formula, symmetry, case, functional, remark, volume per atom [Å³/atom], experiment
CaRhAs, P2_13, -, PET-OMAD-S (machine-learned potential), -, 21.1, -
CsYbF3, Pm-3m, -, GGA-PBEsol, -, 17.1, -
Pt5Ag, P4/mmm, -, GGA-PBEsol, -, 15.2, -
C10H12As2, P-1, -, r2SCAN+D3(BJ), -, 10.6, -
PtPdGe2, Pmn2_1, -0.75% biaxial strain in the (001) plane, HSE, -, 16.0, -
C3H3IO2, Cmce, -, r2SCAN+D3(BJ), -, 13.3, "volume = 13.97 Å³/atom (213 K, diffraction)"
A15 V3Au, Pm-3n, +1% uniaxial strain along [001], MS-PBEl, -, 14.2, unstrained V3Au (Pm-3m): volume = 15.57 Å³/atom (diffraction)
SrPbLa2CoTe2O12, R3, -, GGA-PBEsol, -, 13.0, -
La2CuAu3Sn4, P-4m2, -1.6% biaxial strain in the (110) plane, MACE-MPA-0 (machine-learned potential), -, 24.1, -
TaW7, C2/m, +1.6% uniaxial strain along [100], EAM (force field), -, 16.2, -
C5H5FAtN, P21/m, -, r2SCAN+D3(BJ), -, 14.1, -
tungsten disilicide, Pnma, +1.6% biaxial strain in the (001) plane, r²SCAN, -, 14.5, unstrained WSi2 (I4/mmm): volume = 13.48 Å³/atom (diffraction)
IrNiSi, P4/nmm, at 6 GPa, PET-OMat-S (machine-learned potential), -, 12.3, -
Ga5N4P, I-4m2, +1% biaxial strain in the (001) plane, SG4, -, 12.9, -
InGa6As5Bi2, Imm2, -, r²SCAN, -, 26.0, -
Hf3WCo2Ge3, Amm2, -, SevenNet-0 (machine-learned potential), doubtful: it relaxed to a cell whose proportions differ from the given one's by over 8%, 16.0, -
ZrTeHI, R3m, -, LDA, -, 21.3, -
Ru2PdNi3GeSi2, Ama2, at 1.5 GPa, r²SCAN, -, 12.3, -
cadmium manganite, Imma, -, r2SCAN+rVV10, -, 11.6, -
Sc4SbTe4, C2/m, -, GGA-PBEsol, -, 26.6, -
germanium disulfide, I-42d, -1% biaxial strain in the (100) plane, GGA-PBEsol, -, 23.0, unstrained GeS2 (I-42d): volume = 22.88 Å³/atom (diffraction)
PdNiAu6, I4/mmm, -, PET-OMat-S (machine-learned potential), -, 16.7, -
ZnPo, Fm-3m, -, GGA-PBEsol, -, 24.9, ZnPo (F-43m): volume = 31.39 Å³/atom (diffraction)
Sn3Si3N8, C2, +1% uniaxial strain along [001], GGA-PBEsol, -, 12.1, -